Calculated properties

* C14H12Cl6Si2 (space group P-1, triclinic), +0.5% biaxial strain in the (001) plane: B3LYP calculated lowest direct bandgap 5.629 eV
* GaBiS (space group C2/m, monoclinic): HSE06+D3(BJ) calculated lowest direct bandgap 0.663 eV
* Ca2LaNbO6 (space group C2/m, monoclinic): sX-LDA calculated lowest direct bandgap 4.564 eV
* beta-InSe, -1% uniaxial strain along [0001]: DD-r2SCANH calculated lowest direct bandgap 1.465 eV; vs experiment: unstrained InSe (P63/mmc): band gap 1.27 eV (300 K, optical absorption)
* ZnCd4Se5 (space group I-4): evGW0@r2SCAN calculated lowest direct bandgap 1.734 eV
* Ge3Cl2Br4 (space group P-3m1), +3.6% biaxial strain in the (0001) plane, other dimensions held: rev-vdW-DF2 calculated lowest direct bandgap 2.334 eV
* beta-Ge3N4 (space group P63/m), +3.6% shear strain between [1-100] and [11-20]: DD-r2SCANH calculated lowest direct bandgap 4.344 eV
* scheelite-type LuVO4 (space group I41/a, tetragonal), +2.25% shear strain between [001] and [100]: HSE06 calculated lowest direct bandgap 4.135 eV; vs experiment: unstrained LuVO4 (I41/amd): band gap 3.87 eV (luminescence excitation spectra)